Simulation summary

With r²SCAN, we obtain for LiMgH3 (space group R3c) an average volume per atom of 9.4 Å³ per atom.
With HSE06, we obtain for ZnGa2GeN4 (space group I-4) a magnetic moment per atom of 0.00 μB/atom.
With r²SCAN+rVV10, we obtain for AgAl5S8 (space group F-43m) an average volume per atom of 18.4 Å³ per atom.
With G0W0 from r²SCAN, we obtain for KScSeS (space group P3m1) a quasi-particle gap from single-shot GW of 3.21 eV.
With r²SCAN, with faces that a learned potential relaxed and DFT didn't, we obtain for PrCoSi (space group P4/nmm, no. 129) an energy of formation of a 5 nm nanocrystal based on surface slabs optimised with an ML potential instead of DFT of -0.420 eV per atom.
With r²SCAN, we obtain for NaGa2F7 (space group Imma, no. 74) a magnetic moment per atom of 0.00 μB/atom.
With r²SCAN with core polarisation, we obtain for NV⁻ in diamond with back Si at (+0.1, +0.1, 0)% strain, 0.53% ¹³C and 10% ²⁹Si an a_iso(¹³C) at C1 of 155 MHz.
Calculations on a (101)-oriented surface of Mn2B (dimanganese boride) (space group I4/mcm, no. 140) with PBE yield a γ_surf of 3.00 J/m^2.
Calculations on LaRhGe (space group P213, no. 198) with r²SCAN yield a magnetic moment per atom of 0.00 μB/atom.
Calculations on the Si(111) surface with 2/3 ML CN and 1/3 ML I with VASP (HSE06) yield an ionization energy I of 7.70 eV and a surface electron affinity of 6.53 eV.
Calculations on CaTa6Ru3 (space group P4/mmm, no. 123) (no spin) with r²SCAN yield an average volume per atom of 17.4 Å³ per atom.
Calculations on PdInGa (space group F-43m, no. 216) with PBEsol yield a magnetic moment per atom of 0.00 μB/atom.
Calculations on CdZn3Se4 (space group P-43m) with r²SCAN yield an optical dielectric constant calculated with r2SCAN of 6.48.
With r²SCAN+rVV10, we obtain for the (001) surface of LiHS (space group P4/nmm) an ionization energy of 5.41 eV.
With r²SCAN+rVV10, we obtain for TlSe-type InGaTe2 (space group I4/mcm) a formation energy of -0.35 eV per atom.
When CrOBr (Pmmn) is measured, the volume is 17.40 Å³/atom (diffraction). Calculations on CrOBr (chromium oxybromide) (space group Pmmn, no. 59) with r²SCAN+U+rVV10 yield an average volume per atom of 17.4 Å³ per atom.